Calculated properties

r2SCAN run on Ca2PtRhSi2 (P21/m), -1.5% biaxial strain in the (001) plane finished: volume per atom = 19 Å3/atom
PET-OMat-S (machine-learned potential) run on Fe4Al3Ge (iron aluminum germanide) (P4/mmm) finished: volume per atom = 12 Å3/atom
PET-OMat-S (machine-learned potential) run on Cu2SiSe3 (Cm), Cm order finished: volume per atom = 22 Å3/atom
HISS run on NiPO4 (nickel(III) phosphate) (I41/a), at 6 GPa finished: volume per atom = 10 Å3/atom
PBEsol run on TiRuCN (R3m) finished: volume per atom = 10 Å3/atom
PET-MAD-S 1.6 (machine-learned potential) run on ordered Sc1.5In0.5BN3 (Amm2) finished: volume per atom = 11 Å3/atom
r2SCAN+D3(BJ) run on Na2Ba2UO2S4 (P-1), +3.6% uniaxial strain along [001] finished: volume per atom = 23 Å3/atom [lab value: unstrained Na2Ba2UO2S4 (P-1): volume 22.92 Å³/atom (100 K, diffraction)]
SOGGA run on intermetallic Sc2Ni2Zn (Immm), at 6 GPa finished: volume per atom = 15 Å3/atom
PBEsol run on ordered Sn0.25Ge0.25Si0.5O2 (Pm) finished: volume per atom = 9 Å3/atom
r2SCAN run on Co4NiVS8 (cobalt nickel vanadium sulfide) (R3m) finished: volume per atom = 15 Å3/atom
PET-OMat-S (machine-learned potential) run on Mn3CoIn4 (P4/mmm) finished: volume per atom = 17 Å3/atom
rev-vdW-DF2 run on ordered Hf0.75Zr0.25Se1.75Te0.25 (P3m1) finished: volume per atom = 25 Å3/atom